{"formula": "GaVO4", "sg": "I-4", "xc": "HSEsol", "calculated minimum direct band gap [eV]": 5.295}
{"formula": "M-type LuTaO₄", "sg": "C2/c", "case": "-1.5% uniaxial strain along [001], other dimensions held", "xc": "r²SCAN", "calculated minimum direct band gap [eV]": 4.736}
{"formula": "Na2MgC2O6", "sg": "R-3", "xc": "AM05", "calculated minimum direct band gap [eV]": 4.644}
{"formula": "BP", "sg": "P6̄m2", "case": "-3% uniaxial strain along [1-100], other dimensions held", "xc": "GW (G0W0 from HSE06)", "calculated minimum direct band gap [eV]": 1.334, "expt.": "BP (F-43m): smallest direct gap 4.25 eV (film, photo- and electroreflectance)"}
{"formula": "ZnCd₄S₂Se₃", "sg": "R3m", "case": "-2% biaxial strain in the (0001) plane", "xc": "HSE06", "calculated minimum direct band gap [eV]": 1.496, "strain-induced change in total energy [meV/atom]": 6.240, "average in-plane stress (tensile positive) [GPa]": -1.922}
{"formula": "anatase TiO₂", "sg": "I4₁/amd", "case": "+2% biaxial strain in the (100) plane, other dimensions held", "xc": "GGA-PBEsol", "calculated minimum direct band gap [eV]": 2.344, "expt.": "unstrained TiO2 (anatase, I41/amd): smallest direct gap 3.5 eV"}
{"formula": "PtCl₃I", "sg": "C2/m", "case": "+1.2% biaxial strain in the (001) plane", "xc": "HSE06+D3(BJ)", "calculated minimum direct band gap [eV]": 1.303}
{"formula": "Al4P3As", "sg": "P-4m2", "xc": "HSE06", "calculated minimum direct band gap [eV]": 2.200, "directionally averaged hole effective mass (harmonic mean) [m_e]": 0.322, "GH [GPa]": 49.72, "polycrystalline Young's modulus (Hill) [GPa]": 125.4, "elastic modulus C11 [GPa]": 162.9, "elastic modulus C12 [GPa]": 34.58}